First-principles data

GFN1-xTB (tight binding) predicts that titanium dioxide-II (under uniaxial strain of +1% in the [001] direction) has an energy relative to the unstrained cell of 0.636 meV/atom and a uniaxial stress, positive in tension of 2.215 GPa. GGA-PBEsol gives CuMnSeTe [Cm, monoclinic] a density of 7.205 g/cm³, a mean distance to the nearest neighbour of 2.584 Å, a lattice constant a of 6.431 Å, a lattice constant b of 3.741 Å, a lattice constant c of 6.570 Å and a β of the conventional cell of 108.6 °. MACE-MPA-0 (machine-learned potential) gives VNiSi [F-43m, cubic] (remark: without LO-TO splitting) a highest zone-center phonon frequency of 309 cm⁻¹. PET-OMat-S (machine-learned potential) gives HfMoN2 [Imm2, orthorhombic] a formation energy of -0.98 eV per atom. r²SCAN gives RhCuAl4 [P4/mmm] (at 5 GPa) a density of states within about 0.2 eV of the Fermi level of 0.411 states/eV per atom. r²SCAN predicts that Ge4ScBi3Te10 [Pm, monoclinic] (under biaxial strain of +1.5% in the (001) plane) has a volume of 33.4 Å³ per atom. GGA-PBEsol predicts that RbTlMg2F6 [P4/mmm] has a formation energy of -3.06 eV per atom. GGA-PBEsol predicts that vacancy-ordered double perovskite cesium chloroplatinate (under biaxial strain of +0.75% in the (001) plane) (remark: doubtful) has a hole mass (harmonic mean over directions) of 3.237 m_e. GGA-PBEsol predicts that Ga4BAs2Sb3 [R3m, rhombohedral] has a volume of 24.7 Å³ per atom. GGA-PBE predicts that ordered Zr0.375Ti0.625Si [Pmm2, orthorhombic] (under an applied pressure of 2 GPa) has a lattice constant a of 3.704 Å, a lattice constant b of 7.551 Å, a lattice constant c of 9.079 Å, a density of 4.824 g/cm³ and a mean distance to the nearest neighbour of 2.646 Å. TPSS gives ordered Sn0.2Si0.8C [P3m1, trigonal] (under uniaxial strain of +3% in the [1-100] direction) a hole mass (harmonic mean over directions) of 0.578 m_e. MACE-MPA-0+D3(BJ) (machine-learned potential) predicts that hexagonal-diamond germanium (under biaxial strain of -1.6% in the (10-10) plane) has a volume of 22.5 Å³ per atom. In experiments on unstrained Ge (Fd-3m), the volume is 22.64 Å³/atom (298 K, diffraction). r²SCAN+D3(BJ) predicts that In4N3P [Pmm2] (remark: doubtful: it includes the strain energy of another functional's geometry) has a formation energy of -0.11 eV per atom. MACE-MPA-0 (machine-learned potential) gives IrNiSi4 [R-3m, rhombohedral] a lowest optical phonon at the zone centre (negative if imaginary) of 53.07 cm⁻¹. GGA-PBE predicts that ScGa2AlO6 [R3, rhombohedral] (under uniaxial strain of -1.2% in the [0001] direction) has a mean electron effective mass of 0.38 electron masses. HSE03 gives Hf3VO8 [C2/m, monoclinic] a largest spin moment on one atom of 0.827 μB.